Band gap: theory against experiment

BaMnSnS4 (Fdd2). Calculations give 2.20 eV with r²SCAN+rVV10 and 3.17 eV with HSE06. Measurements give 1.9 eV (orthorhombic).

hexagonal CsMgCl3. Calculations give 7.74 eV with GW (G0W0 from PBE), 6.59 eV with HSE06 and 4.95 eV with PBEsol. Experiment gives 8.5 eV.

CdSb2O6 (P-31m). Calculations give 1.51 eV with PBEsol, 1.47 eV with LDA and 3.67 eV with mBJ. In the lab it is 3.48 eV (optical gap, at an unstated temperature, from a diffuse-reflectance Tauc plot, on a powder).

black P (Cmce). Calculations give 0.00 eV with PBEsol, 0.40 eV with HSE06 and 0.00 eV with r²SCAN+D4+SOC. Measurements give 0.28 eV (black phosphorus (orthorhombic, layered), 12 K, FTIR reflectivity).

CeSF (P4/nmm). Calculations give 0.00 eV with r2SCAN, 0.00 eV with PBE and 2.02 eV with HSE06. Measurements give 2.3 eV (optical gap, tetragonal, PbFCl type, diffuse reflectance) and 2.08 eV (optical gap, at an unstated temperature, by optical spectroscopy).

PuBe13 (Fm-3c). Calculations give 0.00 eV with r2SCAN. Measurements give 0 eV (a metal, no gap).

PuP (Fm-3m). Calculations give 0.00 eV with LDA, 0.00 eV with PBEsol and 0.00 eV with HSE06. Experiment gives 0 eV (a metal, no gap).

Ca5Ga2Sb6 (Pbam). Calculations give 0.13 eV with r2SCAN, 0.11 eV with r²SCAN+rVV10 and 0.37 eV with HSE06. Experiment gives 0.43 eV (optical gap, Ca5Ga2As6 type, optical absorption).

TiO2 (P42/mnm). Calculations give 3.37 eV with HSE06, 3.43 eV with dielectric-dependent hybrid r²SCAN and 2.20 eV with r²SCAN+rVV10. Measurements give 3.0 eV (rutile, bulk) and 2.9 eV (rutile, indirect).

karrooite (MgTi2O5). Calculations give 2.82 eV with PBE, 4.48 eV with HSE06 and 4.92 eV with GW (G0W0 from r²SCAN). Measurements give 3.4 eV (pseudobrookite).

TlSbP2S6 (P21). Calculations give 2.63 eV with HSE06, 1.73 eV with PBEsol and 2.12 eV with LDA. Experiment gives 2.34 eV (powder, diffuse reflectance).

BaFe2Se3 (Pnma). Calculations give 0.00 eV with LDA, 2.68 eV with PBE0 and 0.00 eV with PBEsol. Experiment gives 0.25 eV (single crystal, 300 K, optical conductivity onset from reflectivity).

Cs2KBiCl6 (Fm-3m). Calculations give 4.99 eV with HSE06, 3.95 eV with PBEsol and 3.95 eV with PBE. In the lab it is 3.35 eV (optical gap, powder, diffuse reflectance).

Ce2Zn17 (R-3m). Calculations give 0.00 eV with LDA, 0.00 eV with PBEsol and 0.00 eV with PBE. Measurements give 0 eV (a metal, no gap).

CoAs2 (P21/c). Calculations give 0.19 eV with OFR2, 0.15 eV with PBEsol and 0.16 eV with PBE. Measurements give 0.35 eV (thermal gap, approximate).

PbBi4Te7 (P-3m1). Calculations give 0.55 eV with r2SCAN, 0.77 eV with GLLB-SC and 0.28 eV with LDA. Measurements give 0.2 eV.